First-principles data

LiBiTe2 in No. 166 (temperature: 300, doping: 20) was studied in a constant relaxation time in r2SCAN with spin-orbit coupling, where its Seebeck coefficient with 10²⁰ electrons per cm³ at 300 K from the bands alone equals -70 μV/K and its Seebeck coefficient with 10²⁰ holes per cm³ at 300 K from the bands alone equals 207 μV/K. Within r2SCAN+rVV10, ZnAl2SiP4 in No. 31 is found to have a magnetic moment of 0.00 μB/atom. cesium silver antimony bromide double perovskite in No. 225 was studied in r2SCAN+rVV10, where its calculated band gap equals 1.04 eV. In experiments on it, the band gap is 1.64 eV (double perovskite, indirect). Within HSE06, Zn3In2S6 in P2/m is found to have a calculated least direct gap of 2.80 eV. In the lab, Zn3In2S6 (P3m1) shows a band gap of 2.8 eV (optical absorption).